Simulation summary

Ti₃Mo₂Pt in P4/mmm, #123, pressure: 2 GPa by EAM (force field) => mean atomic volume 16.2 A^3/atom
B₄AlSb₃As₂ in Imm2, #44, ε_[001] = +1.5%, uniaxial by DFT (PBEsol) => mean atomic volume 17.8 A^3/atom
MgZn₅O₆ in P3̄m1, #164, pressure: 6 GPa by HSEsol => mean atomic volume 9.2 A^3/atom
Mg2Zn3S5 in R3m by PBEsol+D3 => mean atomic volume 20.4 A^3/atom
HfVInN in P-3m1 by MACE-MPA-0 (machine-learned potential) => mean atomic volume 15.2 A^3/atom
LiYRhSb in F4̄3m, #216 by PET-OMAD-S (machine-learned potential) => mean atomic volume 17.7 A^3/atom
Mg₂PbSiSb₄ in I4̄, #82, -1.6% biaxial strain parallel to (001) by vdW-DF2 => mean atomic volume 36.0 A^3/atom
SrWS₄ in I4₁/a, #88 by MACE-MPA-0 (machine-learned potential) => mean atomic volume 26.4 A^3/atom
Nb₅Mo₃ in P4/mmm, #123, pressure: 1.5 GPa by mBEEF => mean atomic volume 16.5 A^3/atom
BaAgO₄ in P1̄, #2 by LC-ωPBE => mean atomic volume 15.5 A^3/atom
Mn₂Fe₄Al₃Sn₃ in Imm2, #44 by DFT (r2SCAN) => mean atomic volume 16.9 A^3/atom
MgZn₂PBr₃ in Pm, #6 by DFT (PBEsol) => mean atomic volume 26.6 A^3/atom
wolframite-type InVO₄ by DFT (r2SCAN) => mean atomic volume 11.0 A^3/atom; vs measured: InVO4 (Cmcm): volume = 13.53 Å³/atom (diffraction)
ZrTiNi2Ge4 in P4mm, at 5 GPa by DFT (r2SCAN) => mean atomic volume 14.8 A^3/atom
beta-cristobalite SiO2 in I-42d, +2% uniaxial strain along [110] by PET-MAD-S 1.6+D3(BJ) (machine-learned potential) => mean atomic volume 14.8 A^3/atom; vs measured: unstrained SiO2 (P3221): volume = 12.56 Å³/atom (298 K, diffraction)
calcite-type GaBO₃, ε_[0001] = -1.6%, uniaxial by PET-MAD-S 1.6 (machine-learned potential) => mean atomic volume 8.5 A^3/atom; vs measured: unstrained GaBO3 (R-3c): volume = 8.53 Å³/atom (100 K, diffraction)
Cd₃Zn₂Se₂Te₃ in R3m, #160, +0.75% biaxial strain parallel to (0001) by DFT (PBEsol) => mean atomic volume 29.4 A^3/atom
Hg₂Cd₄TeSSe₄ in Cm, #8 by SG4 => mean atomic volume 28.8 A^3/atom
MgCd₃Se₂Te₂ in Amm2, #38 by DFT (PBEsol) => mean atomic volume 30.7 A^3/atom
MgCdSi₂SbAs₃ in P1, #1 by Hartree-Fock => mean atomic volume 26.3 A^3/atom
Ca2ScO3Cl in P4/nmm by DFT (r2SCAN) => mean atomic volume 15.4 A^3/atom
CaZn2GaSi in I-4m2 by SevenNet-0 (machine-learned potential) => mean atomic volume 19.1 A^3/atom
BaNiSn₃ in I4mm, #107, +1% biaxial strain parallel to (001) by PET-OMAD-S (machine-learned potential) => mean atomic volume 25.1 A^3/atom
ordered Ta₀.₅Nb₀.₅ in Fd3̄m, #227 by BEEF-vdW => mean atomic volume 18.3 A^3/atom
Ba₃CdN₂O in P4/mmm, #123 by DFT-LDA => mean atomic volume 22.0 A^3/atom
CaOCl in C2/m, #12 by PET-MAD-S 1.6 (machine-learned potential) => mean atomic volume 20.2 A^3/atom
SbN₂F₅ in Immm, #71 by r2SCAN+D3(BJ) => mean atomic volume 16.7 A^3/atom
LiSrZnF₆ in P312, #149, +0.75% biaxial strain parallel to (0001) by WC => mean atomic volume 13.5 A^3/atom
Li2LaAlTe4 in P2/m by AM05 => mean atomic volume 27.5 A^3/atom
CdSnS₂ in C2/m, #12 by r2SCAN+SOC => mean atomic volume 22.4 A^3/atom
Ga₃B₂As₄Sb in Imm2, #44 by hybrid DFT (HSE06) => mean atomic volume 19.9 A^3/atom
BaPtSi₃ in I4mm, #107 by LAK => mean atomic volume 20.0 A^3/atom